Calculated properties

In3GaPAs3 [R3m], neutral In-on-P antisite, 32-atom cell, from the pure elements by PBE → formation energy E_f 1.59 eV
In2CS [P3m1], (11-20) surface, 3.8 Å film by PBEsol → surface energy σ 0.70 J/m²
MgTa₂O₆ (magnesium tantalate) [P4₂/mnm, No. 136], (001) slab, 13.8 Å film by HSE06@PBE → calculated band-gap energy 4.69 eV [experiment: bulk MgTa2O6 (P42/mnm): band gap = 4.28 eV (absorption edge in optical transmission)]
Pb2SnSe3 [Immm], (100) surface, 10.7 Å film by PBE (remark: doubtful: it includes the strain energy of another functional's geometry) → surface energy σ 0.38 J/m²
Co-Cu-Al compound CoCuAl₂ [P4/mmm, No. 123], (110) slab, 6.0 Å film by PBEsol → mean density of states in a window of roughly ±0.2 eV centred on EF 0.570 states/eV per atom, spin polarization around the Fermi energy -7.08 %, highest spin magnetic moment among all atomic sites 0.193 μ_B
Ge₂SiH, free-standing 2D crystal, with Br for the outermost H by r²SCAN → calculated band-gap energy 1.00 eV
MgGeN₂ (magnesium germanium nitride) [P3m1, No. 156], neutral V_Mg defect, 36-atom cell, from the pure elements by PBEsol → formation energy E_f 6.23 eV
In₂SrSbP [P6₃mc, No. 186] by PBE → calculated direct band gap 0.357 eV
BN (boron nitride) [Fmm2, No. 42], C_N defect, 1 in 12 by LDA (remark: doubtful: the moment doesn't fit the electron count, so bands are partly filled on this k-mesh) → net spin magnetic moment per cell 0.898 μ_B, highest spin magnetic moment among all atomic sites 0.368 μ_B
InSe (indium monoselenide) [Pnnm, No. 58], (010) slab, 5.6 Å film by PBE → surface energy σ 0.47 J/m²
CoNi2Si6 [Immm] by PBEsol → lattice parameter a 3.782 Å, unit cell dimension b 5.333 Å, c lattice constant 11.35 Å
Ca2CuO2Cl2 [I4/mmm], (100) surface, 9.6 Å film by PBEsol → average distance from each atom to its closest neighbor 2.273 Å, slab thickness between the outermost nuclei 7.810 Å, shortest interatomic distance d_min 1.905 Å
β-zirconium diiodide, free-standing 2D crystal, 1 layer by LDA → CBM depth below vacuum 3.69 eV
(101̄0)-oriented Ga₆AsP₂Sb₃ surface [P31m, No. 157], 18.7 Å film by PBE → average distance from each atom to its closest neighbor 2.469 Å, slab thickness between the outermost nuclei 17.70 Å, shortest interatomic distance d_min 2.329 Å
CaMg₃H₈ (calcium magnesium hydride) [Immm, No. 71], Au_Mg defect (site 1 of 2), 1 in 6 by RPBE → ΔE_sub 2.61 eV
Ag-Au-Ni-Sn compound AgAuNi₄Sn₄ [Pm, No. 6] by PW91 (remark: doubtful: it includes the strain energy of another functional's geometry) → E_f -0.02 eV per atom